Computed values

At the PET-MAD-S 1.6 (machine-learned potential) level, Bi$_{2}$Sb$_{2}$SeTe$_{5}$ (Pm, monoclinic) shows a cell volume per atom of 34 Å³/atom.
According to MACE-MPA-0 (machine-learned potential), CdZn$_{2}$HgSe$_{2}$Te$_{2}$ (Cmm2, orthorhombic) has a cell volume per atom of 30 Å³/atom.
According to PET-MAD-S 1.6 (machine-learned potential), ordered Cd$_{0.2}$Zn$_{0.8}$Se (I$\bar{4}$m2, tetragonal) ((001) in-plane biaxial strain of +2.4%) has a cell volume per atom of 24 Å³/atom.
At the Tersoff (force field) level, Ge5Si9 (R3m) (+1% biaxial strain in the (10-10) plane) shows a cell volume per atom of 21 Å³/atom.
According to DFT-LDA, AuLi (P63/mmc) has a cell volume per atom of 17 Å³/atom.
According to DFT (PBE), B1 HfN has a cell volume per atom of 12 Å³/atom. In experiments on HfN (Fm-3m), the volume is 11.53 Å³/atom (diffraction).
According to DFT (PBEsol), Ni3Ir (Pmm2) has a cell volume per atom of 12 Å³/atom.
At the PET-MAD-S 1.6 (machine-learned potential) level, ferroelectric orthorhombic HfO$_{2}$ shows a cell volume per atom of 11 Å³/atom. Measurements on HfO2 (P21/c) find a volume of 11.53 Å³/atom (diffraction).
According to DFT (PBE), TiNiSi (F$\bar{4}$3m, cubic) has a cell volume per atom of 14 Å³/atom. In experiments on TiNiSi (Pnma), the volume is 13.19 Å³/atom (diffraction).
At the DFT (PBE) level, BaCdMgTeO$_{6}$ (F$\bar{4}$3m, cubic) shows a cell volume per atom of 13 Å³/atom.
According to DFT (PBEsol), HfSnSi2O8 (I-4m2) (-2.4% biaxial strain in the (001) plane) has a cell volume per atom of 10 Å³/atom.
At the PET-MAD-S 1.6 (machine-learned potential) level, Ba2ZrTiO6 (P4/mmm) shows a cell volume per atom of 14 Å³/atom.
At the PET-MAD-S 1.6 (machine-learned potential) level, Y$_{2}$ScNb (Pmm2, orthorhombic) shows a cell volume per atom of 26 Å³/atom.
At the DFT (PBEsol) level, PdHf$_{2}$ (Fm$\bar{3}$m, cubic) shows a cell volume per atom of 22 Å³/atom. Experimentally, PdHf2 (I4/mmm) has a volume of 19.48 Å³/atom (diffraction).
At the Stillinger-Weber (force field) level, ordered Cd$_{0.5}$Hg$_{0.5}$Se (R3m, rhombohedral) shows a cell volume per atom of 28 Å³/atom.
According to DFT (r2SCAN), CrRe (Pm$\bar{3}$m, cubic) (pressure: 16 GPa) has a cell volume per atom of 13 Å³/atom.